DFT results

Crystal  Symmetry  Case  expt.  Method  Result
TeICl  P1  -  -  evGW0@r2SCAN  theoretical minimum direct energy gap 1.899 eV
zirconium orthosilicate (ZrSiO4)  P4/nbm  -  -  SCAN  theoretical minimum direct energy gap 3.882 eV
Pd3PtAg2S6 (palladium platinum silver sulfide)  P-3m1  -  -  HSE06 hybrid DFT  theoretical minimum direct energy gap 1.475 eV
ordered Mg0.5Zn0.5O  R3m  -  Mg0.5Zn0.5O (alloy, P63mc): band gap = 4.5 eV (film)  DFT (PBEsol)  theoretical minimum direct energy gap 1.630 eV
BaK2SnS2Se2  C2  -  -  HSE06 hybrid DFT  theoretical minimum direct energy gap 3.047 eV
ordered Ga0.2Al0.8As  Cm  -  -  HISS  theoretical minimum direct energy gap 2.924 eV; directional harmonic mean hole mass ⟨1/mh*⟩⁻¹ 0.245 m₀
lithium orthoniobate (Li3NbO4)  I4/mmm  under 6 GPa  -  r2SCAN meta-GGA  theoretical minimum direct energy gap 1.668 eV
SrCa5Te6 (strontium calcium telluride)  C2/m  -  -  optB86b-vdW  theoretical minimum direct energy gap 2.256 eV
Pt3HfS6Se2  P3m1  -  -  r2SCAN+D3(BJ)  theoretical minimum direct energy gap 0.995 eV
SnPbGe2Si8  P1  -  -  TASK  theoretical minimum direct energy gap 1.063 eV
Mo3WO12  Cm  -2.4% biaxial strain in the (001) plane  -  HSE06 hybrid DFT  theoretical minimum direct energy gap 1.857 eV
ordered In0.4Ga0.4Al0.2As  I-4m2  (001) plane strained biaxially by -0.8%  -  HSE06 hybrid DFT  theoretical minimum direct energy gap 1.097 eV; E(ε) − E(0) 1.052 meV per atom; average in-plane stress (σxx + σyy)/2 (tensile > 0) -0.851 GPa
ordered Mg0.75Zn0.25Se0.25Te0.75  Cm  (100) plane strained biaxially by +0.75%  -  HSE06 hybrid DFT  theoretical minimum direct energy gap 2.490 eV; E(ε) − E(0) 0.827 meV per atom; average in-plane stress (σxx + σyy)/2 (tensile > 0) 0.572 GPa
PbP2Te4  R-3m  -  -  r2SCAN+rVV10  theoretical minimum direct energy gap 0.631 eV
CaLa2TiO6 (calcium lanthanum titanium oxide)  R-3  -  -  r2SCANh  theoretical minimum direct energy gap 4.734 eV
lithium peroxide (LiO)  P42/mnm  under 6 GPa  LiO (P63/mmc) at ambient pressure: optical gap = 3.0 eV (powder, 295 K, UV/Vis diffuse reflectance)  RS-DDH  theoretical minimum direct energy gap 8.036 eV